First-principles data

* CdGa2O4 in R3m, rhombohedral: HSE06 energy of formation -1.69 eV per atom [measured: CdGa2O4 (Fd-3m): formation enthalpy = -324.1 kcal/mol (298 K)]
* ZrCd2 in I4_1/amd, tetragonal: PET-OMat-S (machine-learned potential) energy of formation -0.10 eV per atom
* Sr2CaGa2As4 in C2/m, monoclinic: r2SCAN energy of formation -1.01 eV per atom
* Re2Ag in Fmmm, orthorhombic: WC energy of formation 0.46 eV per atom
* AuCuGaAl in F-43m: LDA energy of formation -0.08 eV per atom
* Li2ZnGeS4 in I-42m, tetragonal: HSE06 energy of formation -0.98 eV per atom
* In2GaBAs4 in I-42m: AM05 (remark: doubtful: it includes the strain energy of another functional's geometry) energy of formation -0.05 eV per atom
* ScInAl2O6 in P-3m1, trigonal: MACE-MPA-0 (machine-learned potential) energy of formation -2.91 eV per atom
* HgZnSe2 in Cm, monoclinic, ordered, space group Cm, 54% unlike pairs: vdW-DF-cx (remark: doubtful: it includes the strain energy of another functional's geometry) energy of formation -0.41 eV per atom
* Hf2S in P6_3/mmc, hexagonal: PBEsol energy of formation -1.12 eV per atom
* FeNiF6 in R-3, rhombohedral: LDA (remark: doubtful: it includes the strain energy of another functional's geometry) energy of formation -2.07 eV per atom
* Ca2Au5Al2 in P4/mmm: rSCAN (remark: doubtful: it includes the strain energy of another functional's geometry) energy of formation -0.62 eV per atom
* Sc2CuAl3 in P3m1: N12 energy of formation -0.44 eV per atom
* monoclinic CaSi2O5: r2SCAN energy of formation -3.15 eV per atom [measured: CaSi2O5 (P-1): formation enthalpy = -2483 kJ/mol (by high-temperature oxide melt calorimetry)]
* Sr3Ni2O5 in Immm, orthorhombic: r2SCAN energy of formation -2.27 eV per atom
* As2S2Se in R3m, rhombohedral: r2SCAN+D3(BJ) energy of formation -0.12 eV per atom
* Mo8Pd in I4/mmm, tetragonal: SevenNet-0 (machine-learned potential) energy of formation -0.01 eV per atom
* CuHg2GaS4 in Ama2, orthorhombic: LDA (remark: doubtful: it includes the strain energy of another functional's geometry) energy of formation -0.51 eV per atom
* LaOH in F-43m: MACE-MPA-0 (machine-learned potential) energy of formation -2.36 eV per atom
* Sc5Ag4Sn in P4/mmm, tetragonal: PBEsol energy of formation -0.37 eV per atom
* PdRu7Ge4 in P-3m1, trigonal: HSE06 (remark: doubtful: it includes the strain energy of another functional's geometry) energy of formation -0.21 eV per atom
* Ag5In2 in Cccm, orthorhombic: WC (remark: doubtful: it includes the strain energy of another functional's geometry) energy of formation -0.03 eV per atom
* CrW3C2N2 in P3m1, trigonal: r2SCAN+rVV10 energy of formation -0.24 eV per atom
* PtGeTe in Pca2_1, orthorhombic: MACE-MPA-0 (machine-learned potential) energy of formation -0.47 eV per atom